Simulation summary

* magnesium oxide (MgO), niobium at the magnesium position, x_Nb = 6.25%: HSEsol computed widest band gap in the vicinity of the Fermi level 4.248 eV, computed HOMO-LUMO energy gap ΔE_HL 1.877 eV, net spin magnetisation per cell 3 Bohr magnetons, max. atomic spin moment m_s 1.675 Bohr magnetons; vs lab value: undoped MgO (magnesia, Fm-3m): band gap 7.8 eV
* Li2O (Fm-3m), Cd substituting for Li, 3.85% Cd: GW (G₀W₀@r2SCAN) (remark: doubtful: the cells may differ in a second way, such as a distortion that only some of them made, so their differences needn't come from the stated change) computed widest band gap in the vicinity of the Fermi level 2.776 eV, computed HOMO-LUMO energy gap ΔE_HL 1.911 eV; vs lab value: undoped Li2O (Fm-3m): band gap 8.0 eV (single crystal)
* wolframite-type MgMoO4 (P2/c), Bi substituting for Mo, 1 in 4: MN15 computed widest band gap in the vicinity of the Fermi level 2.530 eV, computed HOMO-LUMO energy gap ΔE_HL 0.000 eV, net spin magnetisation per cell 1 Bohr magnetons, max. atomic spin moment m_s 0.364 Bohr magnetons; vs lab value: undoped MgMoO4 (C2/m): band gap 4.97 eV (single crystal, optical absorption edge)
* Na2B2Se7 (P-1), neutral selenium-site vacancy (site 2 of 4), 44-atom host supercell: HSE06 computed widest band gap in the vicinity of the Fermi level 2.354 eV, computed HOMO-LUMO energy gap ΔE_HL 2.354 eV
* Rb2B2Se7 (P-1), carbon at the boron position, 1-in-8 replacement: DSH computed widest band gap in the vicinity of the Fermi level 2.050 eV, computed HOMO-LUMO energy gap ΔE_HL 2.050 eV, net spin magnetisation per cell 1 Bohr magnetons, max. atomic spin moment m_s 0.343 Bohr magnetons
* orthorhombic lanthanum tantalate, yttrium at the tantalum position, 1-in-4 replacement: evGW0@r2SCAN computed widest band gap in the vicinity of the Fermi level 5.998 eV, computed HOMO-LUMO energy gap ΔE_HL 5.998 eV
* glaserite-type Rb3NaRu2O8: RS-DDH computed widest band gap in the vicinity of the Fermi level 3.769 eV, computed HOMO-LUMO energy gap ΔE_HL 3.769 eV, max. atomic spin moment m_s 0.952 Bohr magnetons
* Mg2Si2PAs3 (C2), indium at the magnesium position, 1-in-8 replacement: HSE06 computed widest band gap in the vicinity of the Fermi level 1.572 eV, computed HOMO-LUMO energy gap ΔE_HL 0.000 eV
* BaSrMnO4 (I4mm), indium at the manganese position, 1-in-4 replacement: DD-RSH-CAM computed widest band gap in the vicinity of the Fermi level 2.032 eV, net spin magnetisation per cell 2 Bohr magnetons, max. atomic spin moment m_s 3.023 Bohr magnetons
* AgHS (Aem2), selenium at the sulfur position, 1-in-8 replacement: HSE06+D3(BJ) computed widest band gap in the vicinity of the Fermi level 2.789 eV, computed HOMO-LUMO energy gap ΔE_HL 2.789 eV
* akimotoite (magnesium metasilicate), selenium at the magnesium position, 1-in-14 replacement: DD-r2SCANH computed widest band gap in the vicinity of the Fermi level 5.615 eV, computed HOMO-LUMO energy gap ΔE_HL 5.615 eV; vs lab value: undoped MgSiO3 (enstatite, Pbca): band gap 8.8 eV (300 K, normal-incidence specular reflectance)
* In7GaP6As2 (Pm), neutral arsenic-on-phosphorus antisite defect (site 1 of 6), 32-atom host supercell: r2SCAN+D3(BJ) computed widest band gap in the vicinity of the Fermi level 0.824 eV, computed HOMO-LUMO energy gap ΔE_HL 0.824 eV